First-principles data

compound & space group & method & result & lab value \\
\hline
Y$_2$Co$_9$Ni$_6$Cu$_2$ & No. 194 & r2SCAN meta-GGA & net moment 0.94 μB per atom & - \\
cubic CsFeO$_2$ & - & HSE06 hybrid DFT & largest atomic moment 3.69 μB; magnetisation 0.00 T; lead of parallel spins over the best other order -378 meV per magnetic atom & CsFeO2 (Pbca): ordered moment = 3.9 μB (for Fe, neutron powder diffraction) \\
Hf$_2$TaFe$_3$Sb$_3$ & No. 44 & DFT (PBE) & density 10.61 g/cm³; energy above competing phases 11 meV/atom; cohesive energy 5.20 eV/atom; states at Fermi level 0.93 per eV per atom & - \\
NbW$_3$B$_2$ & No. 42 & r2SCAN meta-GGA & net moment 0.00 μB per atom & - \\
TlBi$_2$O$_6$ & No. 136 & r2SCAN meta-GGA & net moment 0.00 μB per atom & - \\
Ba$_2$ZnAs$_2$ & No. 72 & r²SCANh & volume 30.7 Å³ per atom & volume = 30.14 Å³/atom (200 K, diffraction) \\
Li$_2$Ca$_2$MgO$_4$ & No. 166 & HSE06 hybrid DFT & theoretical band gap 5.78 eV & - \\
GaOSe & No. 4 & r²SCAN+rVV10 & theoretical band gap 1.44 eV & - \\
LiMgSbO$_4$ & No. 12 & r2SCAN meta-GGA & net moment 0.00 μB per atom & - \\
LiMg$_6$GaO$_8$ & No. 225 & HSE06 hybrid DFT & theoretical band gap 6.31 eV & - \\
PtBrCl & Pmn21 & HSE06 hybrid DFT & theoretical band gap 2.22 eV & - \\
full-Heusler Fe$_2$TiGe & No. 225 & DFT (PBE) & density 7.97 g/cm³; energy above competing phases -69 meV/atom; cohesive energy 5.19 eV/atom & - \\